1. CoPd5I2, sheet: HSE06 calculated band gap 0.0 eV
2. Cu₆Zn in R3̄m, no. 166, biaxial ε∥ = +3%, (0001) plane: PBEsol calculated band gap 0.0 eV
3. Ge₆Ni₂Ru in P3̄m1, no. 164, in the RuNi₂Si₆ lattice: WC calculated band gap 0.0 eV
4. Br₂CsIPb in P4/mmm, no. 123, biaxial ε∥ = +1.6%, (100) plane: SCAN calculated band gap 1.6 eV
5. Cd₃S₂Se in P3m1, no. 156: GLLB-SC calculated band gap 1.8 eV
6. Hf₂O₈TiV in P4̄m2, no. 115: PBEsol calculated band gap 0.0 eV
7. h-BN in P6₃/mmc, no. 194, biaxial ε∥ = +1.2%, (0001) plane: r2SCAN calculated band gap 4.1 eV [measured: unstrained BN (hexagonal, P63/mmc): band gap = 5.8 eV (298 K)]
8. rock-salt SeSr: GW (G₀W₀@PBE) calculated band gap 3.7 eV [measured: band gap = 3.81 eV (NaCl type, single crystal, 2 K, indirect, X conduction band to Gamma valence band)]
9. wurtzite GaP in P63mc, +1% uniaxial strain along [11-20], other dimensions held: PBEsol calculated band gap 1.2 eV [measured: GaP (P63mc): band gap = 2.19 eV (nanostructure, film, 10 K, photoluminescence excitation)]
10. Pt2NCl in P-4m2: revPBE calculated band gap 0.0 eV
11. MgZn4S5 in R3m, on the lattice of CdZn4S5: r2SCAN calculated band gap 2.8 eV
12. MoS₂Se₂W in P3m1, no. 156, biaxial ε∥ = -2%, (0001) plane: HSE06@PBE calculated band gap 0.9 eV [measured: MoS2Se2W (alloy, P63/mmc): optical gap = 1.74 eV (nanostructure, UV-Vis absorbance)]
13. HfP₄W₂Zr in Pmm2, no. 25, -2.25% biaxial (010) strain at constant perpendicular cell length: PBE calculated band gap 0.0 eV
14. AlN₆Sc₅ in R3, no. 146, in the Ga₅AlN₆ lattice: HSE06 calculated band gap 4.5 eV
15. HgTe in P3221, +1% biaxial strain in the (0001) plane, other dimensions held: PBE calculated band gap 0.7 eV [measured: unstrained HgTe (F-43m): band gap = 0.0 eV (300 K)]
16. HfMoN₄V₂ in P2/m, no. 10, -2.4% biaxial (001) strain at constant perpendicular cell length: PBE calculated band gap 0.0 eV
17. Al₂As₄BGa in P4̄2m, no. 111, biaxial ε∥ = +1.2%, (001) plane: HSE06@PBE calculated band gap 1.1 eV
18. γ-N₄Si₃, +2.4% biaxial (001) strain at constant perpendicular cell length: HSE06@PBE calculated band gap 4.3 eV [measured: unstrained N4Si3 (c (cubic), Fd-3m): band gap = 4.8 eV]
19. Br₆CrV, sheet, in the VCrCl₆ lattice: HSE06 (remark: doubtful: the run may have ended in a false, metastable or unconverged electronic or spin state) calculated band gap 0.0 eV
20. HfO₄Zr in Pc, no. 7, uniaxial [010] strain of +2.4%: HSE06@PBE calculated band gap 6.1 eV
21. rutile O₂Ti in P4₂/mnm, no. 136: r2SCANh calculated band gap 3.1 eV [measured: band gap = 3.1 eV (rutile, bulk)]
22. Li3AsO4 in Pmn21, +1.5% biaxial strain in the (001) plane, other dimensions held: r2SCAN+D4 calculated band gap 4.7 eV
23. Si2SnGe in P-4m2: WC (remark: doubtful: the gap is so narrow that the bands may be crossed or inverted) calculated band gap 0.1 eV
24. GeSi₂ in P3m1, no. 156, -2.4% biaxial (112̄0) strain at constant perpendicular cell length: HSE06 calculated band gap 0.8 eV
25. LiNbO₃ in C2/m, no. 12: HSE06@PBE calculated band gap 5.6 eV [measured: LiNbO3 (trigonal, R3c): band gap = 4.0 eV]
26. AsIn₆P₅ in P3m1, no. 156: HSE06@PBE calculated band gap 1.0 eV
27. Sn₂Ti₂Zn₂Zr in Fmmm, no. 69: LDA calculated band gap 0.0 eV
28. CdS₂Zn in P3m1, no. 156: TPSS calculated band gap 1.5 eV
29. TeMoO6 in P4/mbm, at 5 GPa: LDA calculated band gap 0.4 eV
30. BiSbTe₂ in P3m1, no. 156, biaxial ε∥ = -1.2%, (0001) plane: PBE0@PBE (remark: doubtful: the step to a band edge, which was taken from another method's bands, may not hold here) calculated band gap 0.5 eV
31. O₆PbSr₂Zr in P4/mmm, no. 123: PBEsol calculated band gap 1.6 eV
32. AgAsHgS₃ in Cc, no. 9, biaxial ε∥ = +1.6%, (010) plane: HSE06@PBE calculated band gap 2.1 eV [measured: unstrained AgAsHgS3 (Cc): optical gap = 1.9 eV (at an unstated temperature)]